Computed values

[r2SCAN] TiAl2 [Immm, #71]: volume = 16 Å³/atom; vs measured: TiAl2 (Cmmm): volume 16.09 Å³/atom (diffraction)
[r2SCAN] Yb2Pt3 [Cmce, #64]: density = 15.09 g/cm³, energy above competing phases = 34 meV/atom, cohesive energy = 5.34 eV/atom, states at Fermi level = 1.79 per eV per atom
[r2SCAN] LiMg3PbBi [Pmm2]: net moment = 0.0 μB/atom
[PBE] potassium hexafluoroosmate(V) [R-3, #148]: density = 4.24 g/cm³, energy above competing phases = -141 meV/atom, cohesive energy = 4.21 eV/atom
[r2SCAN+rVV10] Zr2Se3Br [P-3m1, #164]: net moment = 0.0 μB/atom
[r2SCAN+rVV10] ScTeI [P3m1, #156]: density = 4.98 g/cm³, energy above competing phases = 26 meV/atom, cohesive energy = 4.14 eV/atom
[PBEsol+DMFT at 600 K, paramagnetic] inverse spinel copper ferrite [Imma, #74], double counting: following, kelvin: 600: paramagnet's gap by DMFT = 2.9 eV, paramagnet's largest lasting local moment along one axis by DMFT = 4.7 μB, largest instantaneous local moment along one axis by DMFT = 4.74 μB
[PBE] magnesium cobalt hydride [P4/nmm, #129]: net moment = 0.0 μB/atom
[DD-r2SCANH] beryllium sulfate [Cc, #9]: calculated band gap = 11.8 eV
[r2SCAN] Ni2ZrSb [P63/mmc, #194]: energy of formation = -0.6 eV/atom
[PBE] lanthanum phosphide [P63/mmc, #194]: volume = 27 Å³/atom; vs measured: LaP (Fm-3m): volume 27.18 Å³/atom (diffraction)
[r2SCAN+rVV10] RhOCl2 [Immm, #71] (remark: the magnetic order is undecided): net moment = 0.0 μB/atom